DFT results

C$_5$Hf$_6$ [C2/m, No. 12], (001) plane strained biaxially by +2.4%, remaining dimensions unchanged
functional: PBEsol
density of states within about 0.4 eV of the Fermi level: 0.243 states/eV per atom
energy relative to the unstrained cell: 22.73 meV/atom
mean in-plane stress, positive in tension: 11.29 GPa

NbO$_4$V [Cmmm, No. 65], under biaxial strain of +1.6% in the (001) plane
functional: PBE
calculated band gap: 0.00 eV

YSc2AlN4 [I4/mmm], -1.2% uniaxial strain along [001]
functional: vdW-DF
calculated band gap: 0.48 eV

C$_3$Ta$_2$Zr [C2/m, No. 12], (001) plane strained biaxially by +2.25%, remaining dimensions unchanged
functional: revPBE
density of states within about 0.4 eV of the Fermi level: 0.303 states/eV per atom

H4ScNF4 [I4/mcm], at 2 GPa
functional: PBE+D3(BJ)
remark: doubtful
hole mass (harmonic mean over directions): 1.568 m_e

BaO$_6$SrZr$_2$ [P4/mmm, No. 123], under biaxial strain of +3.6% in the (001) plane
functional: rigid-ion Morse (force field)
volume: 15.4 Å³/atom

WS3 [P4/ncc]
functional: PW91
remark: doubtful: it includes the strain energy of another functional's geometry
energy relative to the P6/mmm structure: -261.5 meV/atom

HfTiS4, sheet
functional: HSE06
ionization energy: 6.63 eV

WMoS3Se [P3m1]
functional: PBE+D3(BJ)
energy of formation: -0.89 eV/atom

Ti2S3Se, sheet, on the lattice of Hf2S3Se
functional: PBEsol
electron affinity: 5.72 eV

HfNb$_3$O$_8$ [Immm, No. 71], under biaxial strain of -2% in the (001) plane
functional: MACE-MPA-0 (machine-learned potential)
volume: 12.1 Å³/atom

SrCaSn2O6 [P4/mmm]
functional: PBE
lowest optical phonon at the zone centre (negative if imaginary): -202.7 cm⁻¹

Al$_2$Ga$_2$O$_8$Sn [C2/m, No. 12], under biaxial strain of -1% in the (001) plane
functional: SevenNet-0 (machine-learned potential)
energy relative to the unstrained cell: 2.029 meV/atom
mean in-plane stress, positive in tension: -2.879 GPa

baddeleyite (O$_2$Zr), [010], [001] shear strain component = +3.6%
functional: PBEsol
remark: doubtful: the differences between the cells may be largely numerical noise or rounding
hole mass (harmonic mean over directions): 2.442 m_e

wurtzite CdSe [P63mc], +1% uniaxial strain along [0001]
functional: PET-OMat-S+D3(BJ) (machine-learned potential)
remark: without LO-TO splitting
top optical phonon: 184 cm-1

In2GaAlS6 [Cm]
functional: MACE-MPA-0 (machine-learned potential)
bulk modulus: 57 GPa

LaRu3Si2 [P6/mmm], +1.5% biaxial strain in the (0001) plane
functional: PET-MAD-S 1.6 (machine-learned potential)
energy relative to the unstrained cell: 1.484 meV/atom
mean in-plane stress, positive in tension: 0.664 GPa

O$_2$Pd [P4$_2$/mnm, No. 136]
functional: CHGNet 0.3.0 (machine-learned potential)
volume: 11.3 Å³/atom

Ag$_{12}$AuIn$_3$ [Pmmm, No. 47], uniaxial [010] strain of -0.8%
functional: PBEsol
volume: 17.4 Å³/atom

ordered Sc$_{0.5}$Ga$_{0.5}$N [R3m, No. 160]
functional: PET-OMat-S+D3(BJ) (machine-learned potential)
volume: 13.0 Å³/atom

Li2Br3 [R-3c]
functional: revPBE
density of states within about 0.2 eV of the Fermi level: 1.048 states/eV per atom

Hg$_4$Ni [Im-3m, No. 229], at 3 gigapascals
functional: PET-OMat-S (machine-learned potential)
lowest optical phonon at the zone centre (negative if imaginary): 15.65 cm⁻¹

beta-K2SO4-type Ba$_2$O$_4$Si, at 2 gigapascals
functional: rigid-ion Morse (force field)
volume: 16.0 Å³/atom
experiment: Ba2O4Si (Pnma) at ambient pressure: volume = 15.84 Å³/atom (diffraction)

ordered WS$_{0.5}$Se$_{1.5}$ [P3m1, No. 156], uniaxial [1-100] strain of +1.5%
functional: r2SCAN+rVV10
calculated smallest direct gap: 1.260 eV

CdH$_2$ [Fm-3m, No. 225]
functional: SCAN
density of states within about 0.2 eV of the Fermi level: 0.269 states/eV per atom
mean Fermi velocity: 4.679 10⁵ m/s

Hg$_2$MgSe$_4$Zn [Pmm2, No. 25]
functional: MACE-MPA-0 (machine-learned potential)
shear modulus (Hill average): 15.58 GPa
Young's modulus (Hill average): 41.79 GPa
Poisson's ratio (Hill average): 0.341
longitudinal speed of sound in a polycrystal: 3.291 km/s
transverse speed of sound in a polycrystal: 1.618 km/s
elastic Debye temperature: 177.8 K

C$_2$CrNb [R-3m, No. 166]
functional: SevenNet-0 (machine-learned potential)
bulk modulus: 248 GPa

MoSeTe [P21/m], +1.6% biaxial strain in the (001) plane
functional: PBE+D3(BJ)
density of states within about 0.4 eV of the Fermi level: 0.377 states/eV per atom
energy relative to the unstrained cell: 5.162 meV/atom
mean in-plane stress, positive in tension: 2.205 GPa

Ga$_2$InP$_3$ [P6$_3$mc, No. 186]
functional: PBEsol+D3
calculated band gap: 0.91 eV

ClTl [Cmcm, No. 63], (100) plane strained biaxially by +1%, remaining dimensions unchanged
functional: PBEsol
remark: without LO-TO splitting
top optical phonon: 106 cm-1

AgF$_4$Sc [R-3m, No. 166]
functional: PBE
energy of formation: -2.88 eV/atom

Cl$_4$CrCs$_2$ [I4/mmm, No. 139], (001) plane strained biaxially by +2%, remaining dimensions unchanged
functional: SevenNet-l3i5 (machine-learned potential)
energy relative to the unstrained cell: 2.929 meV/atom
mean in-plane stress, positive in tension: 0.695 GPa